Computed values

According to r2SCAN, In2PAs (space group P-4m2) (+6.75% shear strain between [001] and [100]) (remark: without LO-TO splitting) has a highest zone-center phonon of 306 cm-1.

According to optB88-vdW, 1T-PtTe<sub>2</sub> (remark: doubtful: it relaxed to a cell whose proportions differ from the given one's by over 8%; without LO-TO splitting) has a highest zone-center phonon of 174 cm-1.

At the PBEsol level, paraelectric hexagonal YGaO<sub>3</sub> (remark: without LO-TO splitting) shows a highest zone-center phonon of 708 cm-1.

According to PBE, ordered Mg<sub>0.5</sub>Zn<sub>0.5</sub>O (space group R3m, no. 160) (+2.4% uniaxial deformation along [11-20], cell otherwise fixed) (remark: without LO-TO splitting) has a highest zone-center phonon of 514 cm-1.

At the EAM (force field) level, B2 MgAu (space group Pm-3m) (+1.5% biaxial strain in the (111) plane) (remark: without LO-TO splitting) shows a highest zone-center phonon of 262 cm-1.

According to PET-MAD-S 1.6 (machine-learned potential), SrZrN<sub>2</sub> (space group R-3m, no. 166) (remark: without LO-TO splitting) has a highest zone-center phonon of 601 cm-1.

In experiments on unstrained MgO (rocksalt, Fm-3m), the highest zone-centre phonon is 396 cm⁻¹ (single crystal, 300 K, infrared spectroscopic ellipsometry). At the rigid-ion Morse (force field) level, B4 MgO (biaxially strained by +1.5% in the (11-20) plane) (remark: without LO-TO splitting) shows a highest zone-center phonon of 607 cm-1.

At the LDA level, NiCu2 (space group Fm-3m) (remark: without LO-TO splitting) shows a highest zone-center phonon of 285 cm-1.

At the SevenNet-0 (machine-learned potential) level, YGaN2 (space group P4/mmm) (remark: without LO-TO splitting) shows a highest zone-center phonon of 557 cm-1.

At the PET-OMAD-S (machine-learned potential) level, CsCl-type LaZn (biaxially strained by -1% in the (111) plane) (remark: without LO-TO splitting) shows a highest zone-center phonon of 127 cm-1.

As measured, unstrained Si (diamond, Fd-3m) has a highest zone-centre phonon of 520.2 cm⁻¹ (single crystal, 298 K, Raman scattering). At the PBE level, Si (space group Ia-3) (-2% biaxial strain in the (001) plane) (remark: without LO-TO splitting) shows a highest zone-center phonon of 476 cm-1.

According to PBEsol, YSc2Al3N6 (space group C2/m) (+2% biaxial strain in the (001) plane, other dimensions held) (remark: without LO-TO splitting) has a highest zone-center phonon of 666 cm-1.